{"compound": "intermetallic MnCo", "space_group": "Amm2", "method": "PBEsol", "theoretical band gap [eV]": 0.00}
{"compound": "Hf2GeSiO8", "space_group": "Cmm2", "method": "PBE0@PBE", "theoretical band gap [eV]": 5.17}
{"compound": "hafnium platinum sulfide HfPtS4", "space_group": "P2/m", "system": "under biaxial strain of +1.2% in the (100) plane", "method": "HSE06", "theoretical band gap [eV]": 1.37}
{"compound": "Zr3GeO8", "space_group": "Pmmm", "system": "constrained to the Zr3NbO8 lattice", "method": "r2SCAN", "theoretical band gap [eV]": 1.52}
{"compound": "Lu2O3", "space_group": "R-3", "method": "r2SCAN+D3(BJ)", "theoretical band gap [eV]": 4.28, "observed": "Lu2O3 (cubic, Ia-3): band gap 5.8 eV"}
{"compound": "face-centered cubic elemental magnesium", "method": "optB88-vdW", "theoretical band gap [eV]": 0.00, "observed": "Mg (P63/mmc): band gap 0 eV (a metal, no gap)"}
{"compound": "InGaPAs", "space_group": "P3m1", "method": "r2SCANh", "theoretical band gap [eV]": 0.75}
{"compound": "SnGeSi2O8", "space_group": "Pmmm", "method": "HSE06@PBE", "theoretical band gap [eV]": 4.36}
{"compound": "Sb2Sr2CaFe2O8", "space_group": "I4/mmm", "method": "r2SCAN+rVV10", "theoretical band gap [eV]": 0.00}
{"compound": "intermetallic Co2Cu2Al", "space_group": "Imm2", "system": "uniaxial ε_[100] = -1.5%, ε⊥ = 0", "method": "WC", "theoretical band gap [eV]": 0.00}
{"compound": "Tl2AgAsI6", "space_group": "Fm-3m", "system": "at a pressure of 2 GPa", "method": "PBEsol", "theoretical band gap [eV]": 0.15}
{"compound": "manganese molybdenum phosphide MnMo3P4", "space_group": "P-6m2", "system": "at a pressure of 7.5 GPa", "method": "PBEsol", "theoretical band gap [eV]": 0.00}
{"compound": "cadmium monosulfide", "space_group": "Fm-3m", "system": "constrained to the CdSe lattice", "method": "HSE06", "theoretical band gap [eV]": 1.17, "observed": "unstrained CdS (wurtzite, zincblende): band gap 2.42 eV (300 K, direct)"}
{"compound": "intermetallic CoNiAl", "space_group": "F-43m", "method": "r2SCAN", "theoretical band gap [eV]": 0.00}
{"compound": "SiGe", "space_group": "Cm", "method": "HSE06@PBE", "theoretical band gap [eV]": 1.09, "observed": "Si0.5Ge0.5 (alloy, amorphous): optical gap 1.43 eV (film, hydrogenated a-Si,Ge:H, about 50 at.% Ge, magnetron sputtered, Tauc plot)"}
{"compound": "alpha-LiAlO2", "space_group": "R-3m", "system": "at 12 GPa", "method": "HSE06@PBE", "theoretical band gap [eV]": 8.82}